Computed values

When B2 CsCl is calculated with r2SCAN+D3(BJ), the Poisson's ratio (Hill average) is 0.243, the longitudinal speed of sound in a polycrystal is 3.014 km/s, the transverse speed of sound in a polycrystal is 1.757 km/s and the elastic Debye temperature is 178.3 K. In experiments on CsCl (Pm-3m), the Poisson's ratio is 0.264 (isotropic value compiled from measured elastic data), the longitudinal speed of sound is 2.809 km/s (CsCl type, 298 K, Hill average from single-crystal constants, ultrasonic pulse), the transverse speed of sound is 1.586 km/s (CsCl type, 298 K, Hill average from single-crystal constants, ultrasonic pulse) and the Debye temperature is 161.3 K (CsCl type, 286 K, from elastic constants, Hill average from single-crystal constants).

When a nanosheet of TaSbBr is calculated with GGA-PBE, the mean distance to the nearest neighbour is 2.758 Å, the height between the outermost atoms is 4.089 Å, the lattice constant a is 3.311 Å and the mean distance from the Sb site to its 3 nearest neighbours is 2.933 Å.

We ran PBE+D3(BJ) on LiCH3O3 [Pna21] (at 4 GPa) and found that its calculated smallest direct gap is 5.129 eV.

We ran GGA-PBE on tetragonal GeSi7 [P-4m2, No. 115] ((001) biaxial strain, ε = -1%) (remark: without LO-TO splitting) and found that its top optical phonon is 500 cm⁻¹.

When rock-salt VC [Fm-3m] is calculated with DFT-LDA, the density of states at the Fermi level is 0.533 states/eV per atom and the mean Fermi velocity is 4.886 10⁵ m/s.

When Ti3Cu2Ag [Pmmn] is calculated with MACE-MPA-0 (machine-learned potential), the volume is 15.4 Å³ per atom.

When hexagonal MoWSe4 [P-6m2, No. 187] (+1.5% biaxial (0001) strain at constant perpendicular cell length) is calculated with GFN1-xTB (tight binding), the energy relative to the unstrained cell is 4.840 meV/atom and the mean in-plane stress, positive in tension is 2.568 GPa.

We ran PBE+D3 on Al2PAs [P3m1] and found that its mean electron mass is 0.42 electron masses.

When orthorhombic NiPt2Pd [Pmmm, No. 47] (-3.6% [010] uniaxial strain) is calculated with EAM (force field), the energy relative to the unstrained cell is 4.952 meV/atom and the uniaxial stress, positive in tension is -2.848 GPa.

When a nanosheet of GeP is calculated with HSE06@PBE, the calculated band gap is 2.30 eV.

When monoclinic CrNaO2 [C2/m, No. 12] ((001) biaxial strain, ε = -3%) is calculated with PBE+U, the largest spin moment on one atom is 2.747 μB.

When hexagonal FeBa3N3 [P6_3/m, No. 176] ((0001) biaxial strain, ε = -1.5%) is calculated with GGA-PBEsol, the density of states within about 0.4 eV of the Fermi level is 0.339 states/eV per atom, the largest spin moment on one atom is 1.434 μB, the energy relative to the unstrained cell is 2.693 meV/atom and the mean in-plane stress, positive in tension is -1.373 GPa.

We ran GGA-PBEsol on tetragonal AlGaNi6 [P4/mmm, No. 123] (+2% biaxial (001) strain at constant perpendicular cell length) and found that its density of states within about 0.2 eV of the Fermi level is 0.935 states/eV per atom, its spin polarisation near the Fermi level is -44.22 %, its largest spin moment on one atom is 0.266 μB and its mean in-plane stress, positive in tension is 7.874 GPa.

When cubic Co6NbTa [Fm-3m, No. 225] is calculated with r²SCAN, the calculated band gap is 0.00 eV.

We ran DFT-LDA on W4GaAlC2 [P-6m2] (+0.5% uniaxial strain along [0001]) and found that its density of states within about 0.2 eV of the Fermi level is 0.556 states/eV per atom.

When AuAg9InSn [Pm] is calculated with GGA-PBEsol, the energy of formation is -0.04 eV per atom.